Computed values

Within MACE-MPA-0 (machine-learned potential), YAgZnAl₂ [I4mm, No. 107] is found to have a bulk modulus B0 of 85 GPa.
RuCuAl2 [R3m] was studied in HISS, where its theoretical bandgap energy equals 0.0 eV.
Experiment gives WS2 (R3m) at ambient pressure a volume of 17.74 Å³/atom (diffraction). Within rev-vdW-DF2, 3R-WS2 [R3m] (at 3 GPa) is found to have a V/N of 17 Å^3/atom.
Pd₂Ni₄AgAuSn₄ [Immm, No. 71] was studied in WC, where its N(E) within ~0.4 eV of EF equals 0.553 states/eV per atom.
In₃BP₃As [Amm2, No. 38] was studied in revTPSS (remark: doubtful: it includes the strain energy of another functional's geometry), where its enthalpy of formation equals 0.1 eV atom⁻¹.
TiCu₄Al [Cmmm, No. 65] was studied in EAM (force field), where its minimum optical phonon frequency ω_min at the Γ point (imaginary modes negative) equals -53.96 cm-1.
LaAgIn₂ [R3m, No. 160] (cell parameters taken from SrAgIn₂) was studied in r²SCAN+SOC, where its N(E) within ~0.2 eV of EF equals 0.676 states/eV per atom and its ⟨vF⟩ equals 3.669 10⁵ m/s.
ordered Ti₂In₀.₅Al₀.₅ [P6̄m2, No. 187] was studied in WC, where its N(E) within ~0.2 eV of EF equals 1.197 states/eV per atom.
Within DFT (LDA), ordered Cd₀.₈Hg₀.₂S₀.₈Se₀.₂ [R3m, No. 160] is found to have an enthalpy of formation of -0.6 eV atom⁻¹.
In the lab, Ag2CdSnSe4 (orthorhombic, Cmc21) shows a formation enthalpy of -300.8 kJ/mol (298 K, EMF). Ag2CdSnSe4 [Pm] was studied in PET-OMAD-S (machine-learned potential), where its enthalpy of formation equals -0.2 eV atom⁻¹.
ordered Cs₀.₅Na₀.₅MgP [P4mm, No. 99] was studied in AM05, where its theoretical min. direct gap equals 1.237 eV.
TaVGe2Si2 [Amm2] was studied in PBEsol+DMFT, where its maximum PM-phase persistent d-shell moment equals 0.198 Bohr magnetons, its highest instantaneous on-site magnetic moment of the d electrons equals 1.886 Bohr magnetons and its mass enhancement m*/m equals 1.152.